crystal, symmetry, system, experiment, method, volume [Å³ per atom]
C12H6Se6, C2/c, at 8 gigapascals, "C12H6Se6 (C2/c) at ambient pressure: volume 16.01 Å³/atom (295 K, diffraction)", DFT-LDA, 10.8
TaNiGa, P-62m, under biaxial strain of +1% in the (0001) plane, -, r2SCAN meta-GGA, 14.2
TaMoN2, Pmma, -, -, r2SCAN meta-GGA, 10.3
YSc4N5, R-3m, uniaxial strain ε = -2% along [1-100], -, r2SCAN meta-GGA, 11.9
Pt7Al, Fm-3m, at 4 gigapascals, -, DFT-LDA, 14.4
Sn3Si6C, Imm2, -, -, PET-OMAD-S (machine-learned potential), 21.5
Mg3Hg4Se2Te5, R3m, uniaxial strain ε = +1.6% along [0001], -, r2SCAN meta-GGA, 32.8
PdNi4Cu4In3, P3m1, at 3 GPa, -, r2SCAN meta-GGA, 13.3
TaZn3, P-6m2, -, -, PET-OMat-S (machine-learned potential), 15.9
AlSCl, R3m, -, -, r2SCAN+rVV10, 23.0
Zn4HgS4Te, Cm, -, -, MACE-MPA-0 (machine-learned potential), 22.8
yuanjiangite (AuSn), -, under biaxial strain of -2% in the (0001) plane, unstrained AuSn (P63/mmc): volume 22.35 Å³/atom (diffraction), GGA-PBEsol, 21.9